Calculated properties

Calculations on rhombohedral CaLaSbTe in R3m with DFT-PBEsol (remark: doubtful: the gap is so narrow that the bands may be inverted) yield an electron band mass of 0.26 m_0.
Calculations on orthorhombic GePtSi in Pmn2_1 with PET-OMat-S (machine-learned potential) yield a heat of formation of -0.39 eV atom⁻¹.
With DFT-PBEsol, we obtain for monoclinic AlIn3N6Sc2 in C2/m an orientationally averaged effective hole mass (harmonic average) of 0.474 m_0, a Voigt–Reuss–Hill shear modulus of 115.3 GPa, a VRH Young's modulus of 289.6 GPa, a VRH Poisson's ratio of 0.256 and a longitudinal sound speed in the polycrystalline material of 7.288 km s⁻¹.
With hybrid DFT (HSE06), we obtain for tetragonal C2CsCu in P4/mmm an electron band mass of 0.49 m_0.
Calculations on tetragonal AsCaCu in P4/nmm with SevenNet-l3i5 (machine-learned potential) yield a cell volume per atom of 19.6 A^3/atom.
Calculations on tetragonal ordered Hf0.5Zr0.5Ag5 in I4/mmm with DFT-PBEsol yield a longitudinal sound speed in the polycrystalline material of 3.844 km s⁻¹, a transverse acoustic velocity v_T in polycrystalline form of 1.719 km s⁻¹ and a Debye temperature from elastic wave velocities of 222.9 K.
Calculations on trigonal Hf3S4Te2 in P3m1 with rVV10 yield a cell volume per atom of 25.5 A^3/atom.
With MACE-MPA-0 (machine-learned potential), we obtain for tetragonal NiSi2YZn in I-4m2 (remark: without LO-TO splitting) an ω_max(Γ) of 435 cm^-1.
With SG4, we obtain for TaV2 in Cmcm a cell volume per atom of 14.7 A^3/atom. Experiment gives TaV2 (Fd-3m) a volume of 15.29 Å³/atom (diffraction).
Calculations on CoNi3Mn2 in P3m1 with hybrid DFT (HSE06) (remark: doubtful) yield a heat of formation of 0.08 eV atom⁻¹.
Calculations on tetragonal Co2RuSi2 in I4/mmm (-1% biaxial strain in the (001) plane) with hybrid DFT (HSE06) yield a calculated energy gap of 0.00 eV.
Calculations on Fe2Mn2Al in R-3m with DFT (LDA) (remark: doubtful: it includes the strain energy of another functional's geometry) yield a heat of formation of 0.24 eV atom⁻¹.
Calculations on tetragonal GaNi8 in I4/mmm with DFT (r2SCAN) yield a magnetization M of 0.47 μB per atom.
Calculations on PtNi3Si2 in P4mm with MACE-MPA-0 (machine-learned potential) (remark: without LO-TO splitting) yield an ω_max(Γ) of 433 cm^-1.
With DFT (r2SCAN), we obtain for Pb4GeS4Se in R3m a cell volume per atom of 26.0 A^3/atom.
With DFT (LDA), we obtain for cubic CoInMn2 in F-43m (remark: not the ground state) a calculated energy gap of 0.00 eV.
With DFT (LDA), we obtain for hexagonal C2Nb4PSi in P-6m2 an average DOS within approximately ±0.2 eV of the Fermi level of 0.348 states/eV per atom.
Calculations on rhombohedral ordered Zr0.25Ti0.75S2 in R-3m (at 6 GPa) with DFT-PBEsol (remark: doubtful) yield a lowest q = 0 optical phonon frequency ν_opt (minus sign if imaginary) of 76.14 cm^-1.
Calculations on tetragonal N4Ti4Zr in I4/m (-1.5% biaxial strain in the (001) plane) with r2SCAN+SOC yield a calculated energy gap of 0.00 eV.
Calculations on rhombohedral BaIrLa2 in R3m with DFT (r2SCAN) yield a lowest q = 0 optical phonon frequency ν_opt (minus sign if imaginary) of 24.25 cm^-1.
With r2SCAN+rVV10, we obtain for monoclinic Br5ClPb2Sr in Cm a calculated energy gap of 3.59 eV.
With r2SCANh, we obtain for HgZn3SeTe3 in R3m (at 3 GPa) a calculated E_g^dir of 0.862 eV.
With rVV10, we obtain for In3GaSe2S2 in Cm (at 6 GPa) (remark: without LO-TO splitting) an ω_max(Γ) of 287 cm^-1.
Calculations on CdZn4O5 in C2/m with WC yield a calculated energy gap of 0.37 eV.